Calculated properties

[DFT-r2SCAN] orthorhombic ordered In0.8Ga0.2N (space group Imm2, orthorhombic) (remark: without LO-TO splitting): highest-frequency Γ mode without LO–TO splitting = 633 cm^-1
[r²SCANh] rhombohedral Li4SrAs2 (space group R-3m, rhombohedral), in the Li4SrP2 lattice: calculated Eg (direct) = 2.505 eV
[N12] Sc3SbSe2Te4 (space group R3m) (remark: doubtful: the gap is so narrow that the bands may be inverted): hole effective mass mh* harmonically averaged over directions = 0.501 m_0
[rVV10] tetragonal NbMoN (space group P4/nmm, tetragonal): density of states N(E) averaged over approximately EF ± 0.2 eV = 0.330 states/eV per atom
[DFT-PBEsol] rhombohedral Ba2Ni2In (space group R-3m, rhombohedral), at a pressure of 1 GPa: frequency of the lowest Γ-point optical mode (negative values denote imaginary frequencies) = 34.12 cm^-1
[PET-OMAD-S (machine-learned potential)] orthorhombic ordered Ga0.5Al0.5P (space group Pmm2, orthorhombic): atomic volume = 20 Å³/atom
[HSEsol] tetragonal CoPt8 (space group I4/mmm, tetragonal), at a pressure of 15 GPa: calculated band gap Eg = 0.0 eV
[DFT-PBEsol] rhombohedral In4GaAs3Sb2 (space group R3m, rhombohedral), (11-20) plane strained biaxially by +1.5% (remark: without LO-TO splitting): highest-frequency Γ mode without LO–TO splitting = 211 cm^-1
[DFT-PBEsol] tetragonal Pb5C3Ge2 (space group I-4m2, tetragonal): calculated band gap Eg = 0.0 eV
[DD-r²SCANH] tetragonal ordered Ga0.4Al0.6N (space group I4/mmm, tetragonal): calculated band gap Eg = 3.9 eV [experiment: Ga0.4Al0.6N (alloy, wurtzite, P63mc): band gap 4.72 eV (film, 295 K, optical transmission)]
[DFT-r2SCAN] hexagonal SrCuAs (space group P63/mmc, hexagonal): formation energy per atom = -1.0 eV per atom
[DFT-PBEsol] orthorhombic BaCdMgTe3 (space group Cmcm, orthorhombic): atomic volume = 31 Å³/atom